Computed values

* Bi2Te3 (R-3m): PET-MAD-S 1.6+D3(BJ) (machine-learned potential) volume 35.0 Å³/atom; vs measured: volume = 33.95 Å³/atom (diffraction)
* α-PtO2 (P-3m1), two-dimensional (2D) nanosheet, 2-layer-thick film: rev-vdW-DF2 calculated smallest direct gap 1.981 eV
* 2H-MoTe2: DFT (LDA) mean electron effective mass 0.49 m_e
* cubic CsPbBr3 (Pm-3m): DFT-PBEsol volume 40.6 Å³/atom; vs measured: volume = 40.45 Å³/atom (diffraction)
* rock-salt SnSe (Fm-3m): DFT-PBEsol bulk modulus 58 GPa; vs measured: SnSe (Pnma): bulk modulus = 31 GPa (isothermal)
* InGaAlN3 (Cm), neutral nitrogen vacancy (V_N) (next to 1 Al, 1 Ga and 2 In), relative to the pure elements, supercell of 36 atoms: DFT-PBE formation energy 2.32 eV
* MgHgB4C4 (P2/m), neutral boron vacancy (V_B) (site 2 of 2), relative to the pure elements, supercell of 40 atoms: DFT-PBE (remark: doubtful) formation energy 3.77 eV
* GaAlNAs (R3m): DFT (LDA) (remark: doubtful: it includes the strain energy of another functional's geometry) formation energy -0.44 eV/atom
* (11-20) TiClF surface (P63/mmc), 6.1-Å-thick slab: DFT (LDA) net magnetic moment 0.13 μB/atom
* Li2Ga2AlGe (P1), zinc atom occupying a gallium lattice site (Zn_Ga) (site 3 of 4), substitution level 1/8: DFT-PBEsol substitution energy 0.34 eV
* (10-10) AlN surface, 5.4-Å-thick slab: PBE+rVV10L (remark: doubtful: it includes the strain energy of another functional's geometry) surface energy 2.18 J/m2
* Te, (001) film, about 10 Å thick, with Se for the outermost Te: PBE+SOC work function 5.48 eV